Compound, Space group, Functional, Volume [Å³/atom], experimental value
PbSnSTe, "P4/mmm, No. 123", PET-OMAD-S (machine-learned potential), 28.8, -
tetrarooseveltite (bismuth(III) arsenate), -, SevenNet-0 (machine-learned potential), 13.1, volume 12.58 Å³/atom (diffraction)
MoW5C3Si3, "P31m, No. 157", SevenNet-0 (machine-learned potential), 12.8, -
Sr3AlN3, "P63/m, No. 176", PW91, 19.5, -